DFT results

DFT (PBEsol) predicts that As6Ga4In3P (space group R3m) has an energy of formation of -0.23 eV/atom.
r2SCAN meta-GGA predicts that Hf3NbO8 (space group Cmmm) (under uniaxial strain of +3% in the [010] direction) has a volume of 10.9 Å³/atom.
r2SCAN+D3(BJ) gives C18H18Br2N2O2 (space group P-1) (at 1 GPa) (remark: doubtful: two programs disagree under rVV10) a lattice constant b of 8.072 Å. Measurements on C18H18Br2N2O2 (P-1) find a = 4.946, b = 8.66, c = 10.729 Å (single crystal, 296 K, single-crystal X-ray diffraction, on the paper's own axes).
r2SCAN meta-GGA gives Ge2PtZr (space group P4/nmm) a density of 10.31 g/cm³, a mean distance to the nearest neighbour of 2.699 Å, a lattice constant a of 3.887 Å, a lattice constant c of 9.199 Å and a mean distance from the Pt site to its 4 nearest neighbours of 2.606 Å.
DFT-LDA predicts that Zn2PtO4 (space group Imma) (Imma order with 46% unlike pairs) has an energy relative to the Cmmm order of 223.8 meV/atom.
MACE-MPA-0 (machine-learned potential) predicts that Al4As4Ga3Sb3 (space group R3m) has an energy of formation of -0.30 eV/atom.
PET-OMAD-S (machine-learned potential) gives ordered InP0.25Sb0.75 (space group I-42m) a lowest optical phonon at the zone centre (negative if imaginary) of 42.68 cm⁻¹.
DFT-LDA predicts that MoReS3Se (space group P3m1) (at 6 GPa) has a net moment of 0.00 μB/atom.
r2SCAN meta-GGA gives AgAuGa4Pt2 (space group Pm) a volume of 16.7 Å³/atom.
vdW-DF2 gives Ga6InSb7 (space group R3m) (remark: doubtful: it includes the strain energy of another functional's geometry) an energy of formation of -0.09 eV/atom.
PET-OMat-S (machine-learned potential) predicts that O8SnTa3 (space group P2) has a shear modulus (Hill average) of 48.46 GPa, a Young's modulus (Hill average) of 129.4 GPa, a Poisson's ratio (Hill average) of 0.335, a longitudinal speed of sound in a polycrystal of 4.832 km/s, a transverse speed of sound in a polycrystal of 2.405 km/s and an elastic Debye temperature of 341.4 K.
PET-MAD-S 1.6 (machine-learned potential) predicts that B4N5Sc (space group Imm2) has a lowest optical phonon at the zone centre (negative if imaginary) of 159.3 cm⁻¹.